DFT results

| crystal | space group | system | theory | remark | result | experimental value |
|---|---|---|---|---|---|---|
| LaAu4Ga3 | P4/mmm | - | PET-OMAD-S (machine-learned potential) | - | elastic constant C44 14.11 GPa; Poisson's ratio (Hill average) 0.409; longitudinal speed of sound in a polycrystal 3.181 km/s; transverse speed of sound in a polycrystal 1.247 km/s; elastic Debye temperature 156.1 K | - |
| L12 Ni3Fe | No. 221 | +4.5% (111) biaxial strain, out-of-plane dimension fixed | DFT (PBEsol) | - | density of states within about 0.2 eV of the Fermi level 0.767 states/eV per atom; spin polarisation near the Fermi level -59.79 %; largest spin moment on one atom 2.944 μB; energy relative to the unstrained cell 63.30 meV/atom; mean in-plane stress, positive in tension 18.70 GPa | unstrained Ni3Fe (Cu3Au type (L1_2), Pm-3m): ordered moment 2.97 μB (for Fe, 298 K, neutron diffraction and magnetization) |
| Ba2Ni4Sn3Bi | No. 115 | - | HSE06 hybrid DFT | - | volume 23 Å³ per atom | - |
| SrMgAg2In2 | P-3m1 | - | HSE06 hybrid DFT | - | density of states within about 0.2 eV of the Fermi level 0.371 states/eV per atom | - |
| Fe5CoRh2 | No. 139 | ε_biax = -1.5% in the (001) plane | r2SCAN meta-GGA | - | net magnetic moment 2.3 μB per atom | - |
| NbWCo9Cu | No. 160 | - | PBEsol+DMFT | - | largest lasting moment of a d shell in the paramagnet 0.715 μB; largest instantaneous moment of a d shell 1.738 μB; mass enhancement of the quasiparticles 1.952 | - |
| strontium tungstate (SrWO4) | No. 141 | - | r2SCAN meta-GGA | - | elastic constant C33 148.4 GPa; elastic constant C44 22.61 GPa; Poisson's ratio (Hill average) 0.345; longitudinal speed of sound in a polycrystal 4.294 km/s; transverse speed of sound in a polycrystal 2.087 km/s; elastic Debye temperature 271.4 K | - |
| ordered Al0.625Ga0.375N | No. 21 | uniaxial [100] strain of +0.75% | DFT (PBEsol) | - | mean electron effective mass 0.33 electron masses | - |
| gallium(III) sulfide (Ga2S3) | No. 166 | P = 1.5 GPa | r2SCAN+D3(BJ) | - | change in volume -3.361 % | - |
| CaCu2Se2 | No. 164 | - | HSE06 hybrid DFT | - | calculated smallest direct gap 1.827 eV; hole mass (harmonic mean over directions) 0.331 m_e | - |
| Li2NbVS4 | No. 187 | - | r2SCAN meta-GGA | - | bulk modulus 85 GPa | - |
| tantalum disilicide (TaSi2) | No. 12 | - | r2SCAN meta-GGA | - | volume 16 Å³ per atom | TaSi2 (P6422): volume 14.47 Å³/atom (diffraction) |
| Fe6ZrGe4 | R-3m | spins parallel | DFT (PBEsol) | - | lattice constant a 4.960 Å; lattice constant c 19.73 Å; density 8.494 g/cm³; mean distance to the nearest neighbour 2.448 Å | Fe6ZrGe4 (R-3m): a = 5.076, c = 20.086 Å (powder X-ray diffraction) |
| TaPCl | No. 8 | ε_biax = +1% in the (001) plane | r2SCAN+D3(BJ) | - | longest distance from Ta to its first shell of neighbours 2.692 Å; strain normal to the (001) plane -0.889 % | - |
| IrNiPd4 | Amm2 | - | PET-OMat-S (machine-learned potential) | - | formation energy 0.1 eV per atom | - |
| ordered YP0.2As0.8 | No. 71 | - | DFT (PBEsol) | - | volume 23 Å³ per atom | - |
| La2CuN3 | No. 71 | ε_biax = +1.2% in the (100) plane | HSE06 hybrid DFT | - | calculated band gap 0.0 eV | - |
| Co4Fe5Ni | No. 10 | - | PET-OMat-S (machine-learned potential) | - | shear modulus (Hill average) 64.63 GPa; Young's modulus (Hill average) 172.5 GPa; Poisson's ratio (Hill average) 0.334; longitudinal speed of sound in a polycrystal 5.584 km/s; transverse speed of sound in a polycrystal 2.786 km/s; elastic Debye temperature 413.0 K | - |
| TiTa2Mo | No. 123 | - | LAK | - | formation energy -0.1 eV per atom | - |
| La3ZnO | No. 221 | - | AM05+U | - | density of states within about 0.2 eV of the Fermi level 0.744 states/eV per atom | - |
| Ti6PdSe2 | P-62m | - | HSE06 hybrid DFT | without LO-TO splitting | highest zone-center phonon frequency 318 cm⁻¹ | - |
| molybdenum trioxide-II | No. 11 | shear strain of +3% between the [100] and [010] directions | r2SCAN meta-GGA | - | hole mass (harmonic mean over directions) 1.706 m_e; median energy of the optical transitions 5.871 eV | - |
| MgZn3Hg2Te6 | No. 5 | - | DFT (PBEsol) | - | mean electron effective mass 0.06 electron masses | - |
| CoTl2 | No. 70 | - | MACE-MPA-0 (machine-learned potential) | without LO-TO splitting | highest zone-center phonon frequency 145 cm⁻¹ | - |